Calculated properties

revPBE gives Ag in Im-3m a mean atomic volume of 19 Å^3/atom. In the lab, Ag (Fm-3m) shows a volume of 16.87 Å³/atom (diffraction).